Computed values

According to GW (G0W0@PBE), LiBiSe2 (P4mm) has a calculated E_gap of 0.57 eV.
According to rSCAN, Sn2Ge3Si3 (Cm) has a calculated E_gap of 0.00 eV.
According to GGA-PBEsol, zinc blende BAs has a calculated E_gap of 1.11 eV. In the lab, it shows a band gap of 1.83 eV (zincblende, single crystal, UV-Vis transmission).
At the GGA-PBEsol level, Nb3AsP2 (Cm) (+1% biaxial strain in the (010) plane) shows a calculated E_gap of 0.00 eV.
According to HSE06@PBE, K2Au2Zr2PN3 (Fmm2) (on the lattice of Rb2Au2Zr2PN3) has a calculated E_gap of 1.05 eV.
At the GGA-PBEsol level, orthorhombic La₂Sc₃N₅ (Immm, no. 71) shows a calculated E_gap of 0.00 eV.
At the HSE06@PBE level, orthorhombic TaNbO₅ (Pmc2₁, no. 26) (-3% uniaxial strain along [100]) shows a calculated E_gap of 3.82 eV.
According to rVV10, TaVCN (R3m) (on the lattice of TaNbCN) has a calculated E_gap of 0.00 eV.
According to RPBE, monoclinic Cd₂ZnTe₃ (Cm, no. 8) has a calculated E_gap of 0.73 eV.
According to HSE03, wurtzite AlN has a calculated E_gap of 5.16 eV. Experiment gives it a band gap of 6.0 eV (wurtzite, 300 K).
At the GGA-PBE level, CuPt-ordered Ga₂PAs shows a calculated E_gap of 0.63 eV. As measured, Ga2PAs (alloy, F-43m) has a band gap of 2.0 eV (300 K).
According to HSE06@PBE, monoclinic Ge₃Si₃N₈ (Cc, no. 9) (+1.2% biaxial strain in the (001) plane) has a calculated E_gap of 4.42 eV.
According to HSE06@PBE, trigonal LaYO₃ (P3m1, no. 156) (+2% uniaxial strain along [11-20]) has a calculated E_gap of 5.89 eV.
According to revPBE, tetragonal LaMnAu₂ (P4/mmm, no. 123) (+1% biaxial strain in the (001) plane) has a calculated E_gap of 0.00 eV.
According to MS2, orthorhombic LiHS (Pmc2₁, no. 26) has a calculated E_gap of 4.16 eV.
At the optB88-vdW level, TaNb3N4 (R-3m) (at 1.5 GPa) shows a calculated E_gap of 0.00 eV.